crystal  space group  case  method  atomic volume [Å³ per atom]  measured
Sn2CuNi3  P6/mmm  -  DFT (r2SCAN)  15.9  -
Ca2GeSe3  P-3m1  -  PET-OMAD-S (machine-learned potential)  24.3  -
AgAu3  Fmmm  -  PET-OMat-S (machine-learned potential)  17.9  -
KBaSb  F-43m  -  WC  45.0  -
BaZrO3  I4/mcm  -  AM05  14.7  BaZrO3 (Pm-3m): volume 14.73 Å³/atom (diffraction)
Nb3Ru  Pm-3n  -  PET-OMAD-S (machine-learned potential)  16.7  -
In2CdGeN4  I-42m  -  DFT (r2SCAN)  14.3  -
Hf2BC  Amm2  -  DFT (r2SCAN)  12.1  -
Sc4P3S  Pm-3m  -  DFT-LDA  17.3  -
GaLi2BS4  I-4  -  DFT (PBEsol)  17.1  -
PdSb2  Pnnm  +1.2% uniaxial strain along [010]  DFT (r2SCAN)  24.1  unstrained PdSb2 (Pa-3): volume 22.45 Å³/atom (diffraction)
Sc4PN3  Pm-3m  -  PET-OMat-S (machine-learned potential)  13.5  -
Li2O  Fm-3m  -  PET-MAD-S 1.6+D3(BJ) (machine-learned potential)  7.7  volume 8.26 Å³/atom (diffraction)
Ga4Ca2Se7S  Pm  -  DFT (r2SCAN)  25.1  -
BSb  R-3m  -  DFT (PBEsol)  18.2  -
BaMgCu2P2  P-3m1  -  HSE12s  18.9  -
ordered Ge0.4Si0.6  Cm  -  DFT (r2SCAN)  21.1  -
half-Heusler NbIrGe  F-43m  -  DFT-LDA  17.2  NbIrGe (Pnma): volume 15.52 Å³/atom (diffraction)
CuPd5  P4/mmm  -  MACE-MPA-0 (machine-learned potential)  15.0  -
Au3Sb  I4/mmm  -  hybrid DFT (HSE06)  19.4  -
ZnPtRhSc  F-43m  -  DFT-LDA  14.5  -
IrNiCu  I4mm  at 10 GPa  MS0  11.4  -
ordered Sb0.5As0.5Bi3  R3m  -  hybrid DFT (HSE06)  34.3  -
Hg6CdSe5Te2  R3m  -  SevenNet-l3i5 (machine-learned potential)  32.5  -